RhPdBaGe2 (I-4m2), neutral hydrogen interstitial (H_i), 25-site supercell, all Δμ = 0 relative to the elemental phases by vdW-DF2 (remark: doubtful: it includes the strain energy of another functional's geometry) -> E_form 0.75 eV
VSe (Cmcm), iron-on-vanadium substitution (Fe_V), site fraction 1/16 by DFT-r2SCAN -> net spin magnetization integrated over the cell 1 μB, largest single-site spin moment (m_max) 3.331 μB
Ag2HgSnS2Se2 (C2) by GW (G0W0@HSE06) -> calculated maximum gap around the Fermi energy 0.665 eV, calculated energy of the lowest unoccupied state relative to the highest occupied state 0.665 eV
InPt2Ca2 (C2/c), (100) surface plane, 9.7 Å thin film by DFT-PBEsol -> work function Φ 3.29 eV
In3NAsSb (Cm), neutral In vacancy (site 1 of 3), 36-atom cell by DFT-r2SCAN -> maximum displacement of a host atom from its unrelaxed position 2.409 angstrom
SnZnNb4C2 (P-6m2) by PET-MAD-S 1.6 (machine-learned potential) -> lowest optical phonon frequency at Γ (imaginary shown as negative) 70.41 cm⁻¹
Li2CuAgO4 (Pmm2) by DFT-r2SCAN -> density of states within about 0.4 eV of the Fermi energy 0.383 states/eV per atom
Zn2CdSSe2 (I-4m2), (100) surface plane, 8.0 Å thin film by DFT-r2SCAN -> E_vac − E_CBM 3.83 eV
Cs3PoSe (P-6), neutral selenium antisite on the polonium site (Se_Po) (site 2 of 2), 30-site supercell, all Δμ = 0 relative to the elemental phases by vdW-DF-cx (remark: doubtful: it includes the strain energy of another functional's geometry) -> E_form -0.40 eV
Mg14CuAl (P-6m2), neutral Mg vacancy (next to 2 Al and 10 Mg), 48-atom cell, from the pure elements by MS0 (remark: doubtful: it includes the strain energy of another functional's geometry) -> E_form 0.85 eV
CdPb3S4 (Imm2), (100) surface plane, 8.1 Å thin film by DFT-HSE06 -> calculated smallest valence-to-conduction band gap at the same k-point 2.310 eV
VK2Cl3F (Immm), (010) surface plane, 9.8 Å thin film by HSE12s (remark: not the ground state) -> E_vac − E_CBM 1.30 eV
Cu5Pt7 (C2/m), (010) surface plane, 4.0 Å thin film by DFT-PBEsol -> work function Φ 5.13 eV
Ga3InTe3Se (P3m1), mercury-on-gallium substitution (Hg_Ga) (site 1 of 3), site fraction 1/12 by B3PW91 (remark: doubtful) -> net spin magnetization integrated over the cell 0.500 μB, largest single-site spin moment (m_max) 0.051 μB
ordered Hf0.375Zr0.625N (P-1), neutral zirconium vacancy defect (Vac_Zr) (site 2 of 3), 32-site supercell, all Δμ = 0 relative to the elemental phases by DFT-HSE06 (remark: doubtful: it includes the strain energy of another functional's geometry) -> E_form 2.65 eV
MgCa2O3 (Immm), (001) surface plane, 4.9 Å thin film by GW (G0W0@PBEsol) -> calculated smallest valence-to-conduction band gap at the same k-point 3.342 eV
Pt2LaSrAs2 (P-3m1), (11-20) surface plane, 4.3 Å thin film by AM05 (remark: doubtful) -> work function Φ 3.34 eV
CdI2-type ZrTe2, titanium-on-zirconium substitution (Ti_Zr), site fraction 1/9 by OFR2 (remark: doubtful: it includes the strain energy of another functional's geometry) -> substitution energy E_sub 0.73 eV
Mn2Rh3Si (Cmmm), (010) surface, 6.3 Å film by PBEsol+DMFT -> maximum long-time d-shell magnetic moment in the paramagnetic phase 4.098 μB, instantaneous d-shell moment (maximum over sites) 4.179 μB
ZrRu (Cmcm) by DFT-HSE06 -> E_f -0.71 eV per atom; vs observed: ZrRu (Pm-3m): formation enthalpy -0.712 eV/atom (calorimetry)
Fe5Ni3 (Cmmm) by PET-OMat-S (machine-learned potential) -> E_f 0.00 eV per atom
NbS2, P substituting for S in a sheet, 1 in 24 by DFT-HSE06 (remark: doubtful) -> work function Φ 5.51 eV
ordered Sr0.5Ca0.5F (R-3m), (11-20) surface plane, 12.3 Å thin film by r2SCAN+SOC (remark: doubtful: it includes the strain energy of another functional's geometry) -> surface formation energy 0.51 J/m^2
orthorhombic TaLaO4, hafnium-on-lanthanum substitution (Hf_La), site fraction 1/4 by rev-vdW-DF2 -> calculated maximum gap around the Fermi energy 3.575 eV, calculated energy of the lowest unoccupied state relative to the highest occupied state 0.000 eV